First-principles data

crystal, space group, functional, K_0 [GPa], measured
zirconium vanadium silicide (ZrVSi), "I4/mmm, tetragonal", DFT (PBE), 155, -
barium tantalum oxide (BaTa2O6), "P-31m, trigonal", DFT (r2SCAN), 97, -
nickel beryllium boride (Ni3Be8B), "R3m, rhombohedral", DFT (r2SCAN), 176, -
thallium lutetium telluride (TlLuTe2), "R-3m, rhombohedral", DFT (r2SCAN), 35, -
palladium arsenide (Pd2As), "Cmc21, orthorhombic", DFT (r2SCAN), 126, -
intermetallic La2Pd2Pb, "P4/mbm, tetragonal", DFT (r2SCAN), 76, -
Na3MoO3F3, "R3, rhombohedral", DFT (r2SCAN), 51, -
Sc3B2H4, "R-3m, rhombohedral", DFT (PBE), 128, -
rubidium cadmium arsenide (RbCd4As3), "P4/mmm, tetragonal", r2SCAN+rVV10, 33, -
chalcopyrite TlCuSe2, -, r2SCAN+rVV10, 58, -
intermetallic Pd4CuHg2Sn, "Cmmm, orthorhombic", DFT (r2SCAN), 136, -
cubic TbH3, -, DFT (PBE), 97, TbH3 (P-3c1): bulk modulus = 81 GPa (compression without pressure medium)